DFT results

Compound  Space group  Case  experiment  Theory  Remark  Result
Cs$_2$AuBr$_7$  I4/mmm  -  -  hybrid DFT (HSE06)  -  theoretical band-gap energy 2.28 eV
SrTeO4  P2/c  -  -  DFT (PBEsol)  -  lowest zone-centre optic mode frequency (negative when imaginary) 47.83 cm-1
(010) ordered Ta$_{0.6}$Nb$_{0.4}$C surface  Immm  4.4 Å thick layer  -  DFT (PBEsol)  -  workfunction 3.40 eV
Ti$_6$CuGa$_2$  P$\bar{6}$2m  Hf$_{Ti}$ (12-fold site), on 1 of 18 sublattice sites  -  BEEF-vdW  -  N(E) within ~0.4 eV of E$_F$ 1.189 states/eV per atom
(10$\bar{1}$0) MnHfF$_6$ surface  R$\bar{3}$  8.3 Å thick layer  -  PBEsol+U  -  electron affinity χ 2.92 eV
Au4In2SnSb  Pmm2  -  -  DFT (r2SCAN)  -  crystallographic density D$_x$ 11.97 g/cc; mean NN distance 2.800 Å; average distance from In to its 7 nearest neighbors 2.994 Å; average distance from Sn to its 7 nearest neighbors 2.964 Å
Mg$_3$Zr$_4$  P6$_3$/m  -  -  EAM (force field)  -  bulk modulus B 94 GPa
ordered MoS$_{1.2}$Se$_{0.8}$  Cm  two-dimensional crystal, 1-layer slab  -  rVV10  -  ionization potential 5.78 eV
CN  Pnnm  Se$_{N}$, on 1 of 32 sublattice sites  -  DFT (PBEsol)  -  total spin moment per cell 1 μ_B; largest single-site spin moment (m$_{max}$) 0.291 μ_B
Zr3TiTa6Si8  P1  -  -  DFT (r2SCAN)  -  mean atomic volume 16.3 Å^3/atom
zircon-type scandium orthovanadate  -  -  optical gap = 3.49 eV (77 K, lowest band of the luminescence excitation spectrum)  DD-r²SCANH  -  theoretical maximum gap around the Fermi energy 4.994 eV; theoretical ε(lowest unoccupied) − ε(highest occupied) 4.994 eV
La$_2$Pd$_4$Zn$_3$In  P$\bar{4}$m2  -  -  r²SCAN+SOC  -  N(E) within ~0.4 eV of E$_F$ 0.581 states/eV per atom
BaSrZnSeO6  F-43m  -  -  HSEsol  doubtful: the cell and its end members may not have kept one structure  Ba$_2$ZnSeO$_6$–Sr$_2$ZnSeO$_6$ mixing energy (Fm$\bar{3}$m endmembers as reference) 9.255 meV atom⁻¹
wolframite-type MgMoO4  P2/c  Re substituting for Mg, 1 in 4  undoped MgMoO4 (C2/m): band gap = 4.97 eV (single crystal, optical absorption edge)  PBEsol+SOC  doubtful: the moment doesn't fit the electron count, so bands are partly filled on this k-mesh  theoretical maximum gap around the Fermi energy 1.741 eV; theoretical ε(lowest unoccupied) − ε(highest occupied) 0.000 eV
MnP-type nickel monosilicide  Pnma  -  -  DFT (PBEsol)  -  N(E) within ~0.2 eV of E$_F$ 0.258 states/eV per atom
BaAuGa2  R-3m  (11-20) surface, 8.8 Å film  -  DFT (PBEsol)  -  specific surface energy 0.72 J/m2
In4Ga2P3Sb3  P1  Ge substituting for In (site 2 of 2), 1 in 8  -  DFT (r2SCAN)  -  cell parameter a 6.073 Å; cell parameter along the b axis 6.105 Å; c-axis lattice parameter 9.485 Å; average distance from the dopant site to its 4 nearest neighbors 2.612 Å; volume change per atom -0.661 %
(100) Sc$_2$Pt$_5$Zn surface  Pbam  11.1 Å thick layer  -  WC  -  workfunction 3.81 eV
(10$\bar{1}$0) Rb$_2$LiCrBr$_6$ surface  P$\bar{3}$m1  12.6 Å thick layer  -  hybrid DFT (HSE06)  -  net magnetic moment μ 0.30 Bohr magnetons per atom
Pd$_3$Au$_4$Bi  I4/mmm  Ag$_{Pd}$ (next to 8 Au and 4 Pd), on 1 of 15 sublattice sites  -  hybrid DFT (HSE06)  -  N(E) within ~0.4 eV of E$_F$ 0.304 states/eV per atom
ZnSnSb2  I-42d  -  longitudinal speed of sound = 4.03 km/s (corrected for porosity, at room temperature, by ultrasonic pulse echo, on a sintered polycrystal of 85% density), transverse speed of sound = 2.302 km/s (polycrystal, 295 K, ultrasonic pulse echo), Debye temperature = 243 K (polycrystal, from elastic constants, from pulse-echo speeds of sound extrapolated to zero porosity)  MACE-MPA-0 (machine-learned potential)  -  c$_{44}$ 23.35 GPa; Hill-averaged Poisson ratio 0.339; longitudinal acoustic velocity (polycrystalline average) 3.461 km s⁻¹; polycrystalline transverse sound velocity 1.708 km s⁻¹; Debye temperature Θ$_D$ from the average sound velocity 179.4 K
La$_2$Cu$_2$Ga  P4/mbm  In$_{Ga}$, on 1 of 6 sublattice sites  -  DFT (PBEsol)  -  substitutional energy -0.16 eV
BaAg$_2$Ge$_2$  -  (100) slab, film thickness ~9 Å  -  hybrid DFT (HSE06)  doubtful  N(E) within ~0.2 eV of E$_F$ 0.369 states/eV per atom
VW$_2$Ge$_3$Si$_3$  I4mm  -  -  GAM  doubtful: it includes the strain energy of another functional's geometry  formation energy from the elements -0.57 eV/atom
fergusonite yttrium orthoniobate  C2/c  substitutional vanadium impurity at the Y site, on 1 of 8 sublattice sites  -  DFT (PBEsol)  -  substitutional energy 5.70 eV
HfPd$_5$In$_4$  P4/mmm  -  -  PET-OMat-S (machine-learned potential)  -  c$_{44}$ 37.93 GPa; Hill-averaged Poisson ratio 0.369; longitudinal acoustic velocity (polycrystalline average) 3.694 km s⁻¹; polycrystalline transverse sound velocity 1.684 km s⁻¹; Debye temperature Θ$_D$ from the average sound velocity 214.6 K
GeI2  R-3m  -  GeI2 (P-3m1): band gap = 2.59 eV (optical measurement)  HISS  -  theoretical band-gap energy 2.86 eV
SrGa2Se2Te2  Cccm  -  -  TPSSh  -  theoretical maximum gap around the Fermi energy 1.733 eV; theoretical ε(lowest unoccupied) − ε(highest occupied) 1.733 eV
Hf$_2$ZrC$_2$N  P$\bar{3}$m1  -  -  PET-OMat-S (machine-learned potential)  -  formation energy from the elements -1.31 eV/atom
(110) Hf$_4$IrAu surface  P4/mmm  4.6 Å thick layer  -  r²SCAN+D3(BJ)  -  N(E) within ~0.2 eV of E$_F$ 0.954 states/eV per atom
Y3Co2  P-3m1  (10-11) surface, 9.8 Å film  -  PET-OMat-S (machine-learned potential)  -  specific surface energy 0.93 J/m2
Nb2Pt3  C2/m  -  -  N12  -  N(E) within ~0.4 eV of E$_F$ 0.668 states/eV per atom